LDA predicts that In4Ir (Im-3m, #229) has a volume of 23.3 Å³ per atom.

MACE-MPA-0 (machine-learned potential) predicts that α-elemental iron ((110) biaxial strain, ε = +2%) has a volume of 12.2 Å³ per atom. Experimentally, unstrained Fe (Im-3m) has a volume of 11.70 Å³/atom (8 K, diffraction).

SevenNet-l3i5 (machine-learned potential) predicts that O3SSi2 (C2, #5) (ordered C2 structure with 54% unlike-atom pairs) has a volume of 17.1 Å³ per atom.

PBEsol predicts that As3PPu4 (Pm-3m, #221) has a volume of 23.4 Å³ per atom.

PBEsol predicts that PtGe (P63/mmc) has a volume of 16.9 Å³ per atom. Measurements on PtGe (Pnma) find a volume of 16.14 Å³/atom (diffraction).

PBEsol gives Au2Bi2In (P21/m, #11) ((100) biaxial strain, ε = +1.6%) a volume of 26.0 Å³ per atom.

r²SCAN predicts that C2A (Immm, #71) has a volume of 17.6 Å³ per atom.

HSE06 predicts that CaO6Pb2Ti (F-43m, #216) has a volume of 13.2 Å³ per atom.

PET-OMat-S (machine-learned potential) predicts that Al2Pd5Zn (Cmmm, #65) has a volume of 14.7 Å³ per atom.

r²SCAN gives CdGeNa2S4 (I-42m, #121) a volume of 25.0 Å³ per atom.

MACE-MPA-0 (machine-learned potential) predicts that CrRbSe4Sn (P1, #1) (ordered P1 structure with 56% unlike-atom pairs) has a volume of 30.3 Å³ per atom.

MACE-MPA-0 (machine-learned potential) predicts that GeMn2Se4 (I-42m, #121) (ε_[001] = -1.6%, uniaxial) has a volume of 26.4 Å³ per atom. Experiment gives unstrained GeMn2Se4 (Pnma) a volume of 23.35 Å³/atom (diffraction).

PET-OMAD-S (machine-learned potential) predicts that AlCuV (P4/nmm, #129) ((100) biaxial strain, ε = -0.5%) has a volume of 13.1 Å³ per atom.

PET-OMAD-S (machine-learned potential) predicts that As4In5Sb (I4/mmm, #139) (at a pressure of 2 GPa) has a volume of 23.0 Å³ per atom.

r²SCAN gives Cd3Hg2ZnSe6 (P3m1) a volume of 28.1 Å³ per atom.

PET-OMAD-S (machine-learned potential) gives Mg5Zn (Amm2) (+2% biaxial strain in the (100) plane) a volume of 21.2 Å³ per atom.